1. NbSSe, nanosheet, bilayer, 180° twist, Se on top of S: rSCAN DOS within ~0.2 eV of E_F 0.881 states/eV per atom
2. fcc Ir (Fm-3m): r2SCAN meta-GGA average volume per atom 14.3 Å³/atom [measured: volume = 14.15 Å³/atom (diffraction)]
3. K₂TeCl₆ (No. 225): PW91 directionally averaged hole effective mass (harmonic mean) 1.532 m_e
4. AlGaP₂ (No. 115), 2:2 superlattice: DFT (PBE) average volume per atom 20.9 Å³/atom
5. Ti₂Ta₂Si₃Ge (No. 6): rev-vdW-DF2 calculated VBM–CBM gap 0.00 eV
6. WS₂, nanosheet, parallel bilayer, S-on-W stacking: HSEsol calculated VBM–CBM gap 1.93 eV
7. MoVS₂Te₂ (No. 156): PBE+D3(BJ) DOS within ~0.4 eV of E_F 0.355 states/eV per atom, spin polarisation in the vicinity of the Fermi level -28.54 %, maximum local spin moment 0.642 μ_B
8. CdBr2, sheet, two layers, parallel, Br over Cd: DFT-LDA E_vac − E_CBM 4.25 eV
9. Mg₂CdZnSe₂S₂ (No. 8), 4:4 superlattice: r2SCAN meta-GGA average volume per atom 19.4 Å³/atom
10. Sr₂SeS (No. 123), 3:3 superlattice: DFT (PBE) directionally averaged hole effective mass (harmonic mean) 0.500 m_e
11. Li₂TaNbO₆ (No. 146), 2:2 superlattice: HSE06@PBE calculated VBM–CBM gap 5.45 eV
12. TaNbO₄F₂ (No. 51), 2:2 superlattice: DFT (PBE) (remark: doubtful) directionally averaged hole effective mass (harmonic mean) 1.684 m_e
13. MgSiS₃, nanosheet, parallel bilayer, S-on-Si stacking: rev-vdW-DF2 DOS within ~0.2 eV of E_F 0.326 states/eV per atom, adhesion energy between the two layers 0.429 J/m^2
14. K₂PtSe₂ (No. 71): r2SCAN meta-GGA (remark: doubtful: it includes the strain energy of another functional's geometry) ΔE_f -1.06 eV per atom
15. Ga₃AlN₂Sb₂ (No. 8): DFT-LDA calculated VBM–CBM gap 0.00 eV
16. Sc2GaN3 (Immm): DFT (PBE) effective mass of electrons 0.39 m_e
17. PbSi₂Ge₃ (No. 44): DFT-LDA average volume per atom 23.0 Å³/atom
18. SrZnF4 (P4/mmm): DFT-LDA effective mass of electrons 0.47 m_e
19. Sb₂Se₂Te, nanosheet, parallel bilayer, Se-on-Se stacking: HSE06@PBE calculated VBM–CBM gap 0.56 eV
20. Mg₃S₂Se (No. 164): HSE06 hybrid DFT calculated VBM–CBM gap 2.86 eV
21. InTe, nanosheet, bilayer, 180° twist, Te on top of Te: PBEsol+D3 calculated lowest direct bandgap 1.333 eV
22. WSTe, nanosheet, parallel bilayer, S-on-Te stacking: DFT (PBE) calculated VBM–CBM gap 0.00 eV
23. Zn₃S₂Se (No. 146): DFT (PBE) (remark: doubtful: it includes the strain energy of another functional's geometry) ΔE_f -0.78 eV per atom
24. MoS₂, nanosheet, parallel bilayer, S-on-S stacking: vdW-DF-cx ionisation energy 5.75 eV